optB88-vdW gives La₃Se₄ (space group R-3m, no. 166) an energy of formation of -2.0 eV per atom. Experimentally, La3Se4 (I-43d) has a formation enthalpy of -1.984 eV/atom (298 K).
HSE06+D3 predicts that La₂SnBr₂ (space group R-3m, no. 166) (+2% (0001) biaxial strain) has a volume of 37 Å³ per atom.